1. ZrMoO$_{4}$F$_{2}$ (Pmmm, orthorhombic): RPBE ΔH$_{f}$ -2.5 eV per atom
2. W2Sn2S3Se5 (Pm): r2SCAN+rVV10 DOS within ~0.4 eV of E$_{F}$ 0.349 states/eV per atom
3. BAs (P$\bar{6}$m2, hexagonal): HSE06@PBE calculated VBM–CBM gap 0.9 eV; vs observed: BAs (zincblende, F-43m): band gap = 1.83 eV (single crystal, UV-Vis transmission)
4. La$_{4}$InSnSi$_{4}$ (P4/m, tetragonal), 4.5 GPa: PET-OMAD-S (machine-learned potential) cell volume per atom 23 Å³ per atom
5. AuHgPb$_{8}$ (C222, orthorhombic), -1.5% isotropic strain within the (010) plane: MACE-MPA-0 (machine-learned potential) ΔE vs. the undeformed cell 0.590 meV/atom, direction-averaged in-plane stress σ$_{ip}$ (positive for tension) -0.212 GPa
6. In$_{5}$GaP$_{5}$Sb (P3m1, trigonal): PBEsol (remark: without LO-TO splitting) highest-frequency Γ mode without LO–TO splitting 341 cm-1
7. GeBi$_{2}$S$_{2}$Te$_{2}$ (I$\bar{4}$m2, tetragonal): PBEsol ρ 7.081 g/cc, mean nearest-neighbour distance 2.804 Å, a-axis lattice constant 5.907 Å, c 10.89 Å, mean Bi-site bond distance (CN = 6) 2.969 Å
8. ordered YSc$_{1.5}$Al$_{0.5}$N$_{3}$ (C2/m, monoclinic): PBE (remark: doubtful: the gap is so narrow that the bands may be inverted) orientationally averaged effective hole mass (harmonic average) 0.395 m_0